Calculated properties

Q: What does r2SCANh give for Li2SiO3 (Cmc21)?
A: The heat of formation is -2.8 eV per atom.
In experiments on it, the formation enthalpy is -1648 kJ/mol (powder, 298.15 K, hydrofluoric acid solution calorimetry).

Task: estimate the LAK result for Hg3Se2Br2 (C2/m).
Answer: heat of formation -0.3 eV per atom

Q: What does PBE0 give for CeN (Fm-3m)?
A: The heat of formation is -1.5 eV per atom.
In the lab, it shows a formation enthalpy of -326.6 kJ/mol (298 K).

Task: estimate the r²SCAN result for Pd2Ga (Pnma).
Answer: heat of formation -0.6 eV per atom
Experiment gives it a formation enthalpy of -193 kJ/mol (give or take 0.021, by high-temperature direct synthesis calorimetry).

Task: estimate the vdW-DF-cx result for half-Heusler TiNiSn (F-43m).
Answer: heat of formation -0.6 eV per atom

Q: What does RPBE give for NaCrSi2O6 (C2/c)?
A: The heat of formation is -2.3 eV per atom.

Task: estimate the revPBE+D3 result for NdPt2 (Fd-3m).
Answer: heat of formation -1.0 eV per atom
When it is measured, the formation enthalpy is -293.8 kJ/mol (powder, direct synthesis calorimetry).

Task: estimate the GGA-PBE result for C-type Gd2O3.
Answer: heat of formation -3.5 eV per atom
As measured, it has a formation enthalpy of -1826.9 kJ/mol (cubic, 298 K).

Q: What does r²SCAN give for olivine LiMgPO4?
A: The heat of formation is -2.8 eV per atom.

Task: estimate the revTPSS result for GaCl3 (C2/m).
Answer: heat of formation -1.1 eV per atom
Measurements on it find a formation enthalpy of -525 kJ/mol (298 K, thermochemical tables).

Q: What does r²SCAN give for Li3NiCoMnO6 (C2)?
A: The heat of formation is -1.9 eV per atom.

Task: estimate the HSEsol result for C14 GdRu2.
Answer: heat of formation -0.2 eV per atom
As measured, GdRu2 (P63/mmc) has a formation enthalpy of -65.1 kJ/mol (powder, direct synthesis calorimetry).